Simulation summary

When As$_{Si}$ (site 2 of 3) in Ir$_2$Pt$_2$GeSi$_3$ [Pm] (16.7% As) is calculated with SCAN, the density of states within about 0.4 eV of the Fermi level is 0.175 states/eV per atom.

We ran PBEsol on Al$_3$In$_9$S$_{14}$ [Pm] and found that its volume is 21.4 Å³/atom.

When ordered In₀.₂₅Ga₀.₂₅Al₀.₅N [Pm, monoclinic] is calculated with PBE, the lattice constant a is 5.641 Å, the lattice constant b is 3.245 Å and the lattice constant c is 5.659 Å.

When the (10$\bar{1}$0) surface plane of w-BN (8.9 Å film) is calculated with HSE06, the ionization energy is 7.18 eV.

When a neutral Cd vacancy in zinc-blende CdSe [F-43m] (32-atom cell, Se-rich) is calculated with PBE+D3 (remark: doubtful: it includes the strain energy of another functional's geometry), the formation energy is 2.43 eV.

When the (001) surface plane of aragonite-type PbCO$_3$ (8.6 Å film) is calculated with PBE, the mean distance to the nearest neighbour is 1.545 Å, the distance between the film's outermost nuclei is 7.389 Å and the shortest distance between two atoms is 1.272 Å.

When ZnHgSTe [P3m1] is calculated with r2SCAN (remark: doubtful: the gap is so narrow that the bands may be crossed or inverted), the theoretical band gap is 0.07 eV.

When IrRhAl$_4$ [I4/mmm] is calculated with LDA, the density of states within about 0.4 eV of the Fermi level is 0.361 states/eV per atom.

We ran PBEsol on Cu$_{i}$ (q = 0) in In$_5$Al$_2$P$_7$ [R3m] (42-atom cell, from the pure elements) and found that its formation energy is 1.58 eV.

When YInGa4Sc2N8 [I-4m2] is calculated with MACE-MPA-0 (machine-learned potential), the bulk modulus is 111 GPa.

When SnSi$_3$Ge$_4$ [Cm] is calculated with mBJ, the theoretical widest gap near the Fermi level is 0.782 eV and the theoretical gap between filled and empty levels is 0.782 eV.

We ran PBEsol on Be$_2$GaTi$_3$ [P$\bar{3}$m1] and found that its volume is 13.4 Å³/atom.

When the (11$\bar{2}$0) surface plane of Zn$_2$SeTe [P3m1] (6.2 Å film) is calculated with HSEsol, the electron affinity is 3.27 eV.

When Br$_{Se}$ (site 1 of 4) in TaNbS$_2$Se$_2$ [P3m1] (8.33% Br) is calculated with LDA (remark: doubtful), the density of states within about 0.4 eV of the Fermi level is 0.658 states/eV per atom.

We ran PBE on the (010) surface of NiFe [Cmmm] (10.8 Å film) and found that its net magnetic moment is 1.71 μB/atom.

Experiment gives undoped ZnSnO3 (R-3) a band gap of 3.7 eV (powder, optical absorption). We ran r2SCAN on Al$_{Sn}$ in ZnSnO$_3$ [P2/c] (25% Al) and found that its theoretical widest gap near the Fermi level is 0.910 eV and its theoretical gap between filled and empty levels is 0.000 eV.

When V$_{Si}$ (q = 0) (site 4 of 4) in Ti$_2$SiGe [Pm] (32-atom cell, from the pure elements) is calculated with r2SCAN (remark: doubtful: it includes the strain energy of another functional's geometry), the formation energy is 1.85 eV.

We ran SevenNet-0 (machine-learned potential) on the (10$\bar{1}$0) surface plane of TaW$_2$N$_3$ [P$\bar{6}$2c] (13.0 Å film) and found that its surface energy is 1.33 J/m2.

We ran HSE06 on the (11$\bar{2}$0) surface plane of Al$_2$PAs [R3m] (3.9 Å film) and found that its ionization energy is 6.31 eV.

As measured, Ga2O3 (C2/m) has a band gap of 4.85 eV (beta, monoclinic). When β-Ga$_2$O$_3$ [C2/m] is calculated with HSE06@PBE, the theoretical band gap is 3.65 eV.

We ran BLYP on the (0001) surface plane of Cu$_3$Sn [P6$_3$/mmc] (4.3 Å film) and found that its work function is 3.95 eV.

We ran PBEsol on vanadium incorporated on the hafnium sublattice in HfZrN$_2$ [P4/mmm] (1 in 8) and found that its density of states within about 0.4 eV of the Fermi level is 0.317 states/eV per atom.

In the lab, the (110) surface of GaP (F-43m) shows an ionisation energy of 6.01 eV ((110) face). When the (110) surface of zinc-blende GaP [F-43m] (5.8 Å film) is calculated with rSCAN, the ionization energy is 5.70 eV.

We ran rev-vdW-DF2 on a two-dimensional crystal of HfTiN$_2$Cl$_2$ [P2$_1$/m] (1 layer) and found that its ionization energy is 6.61 eV.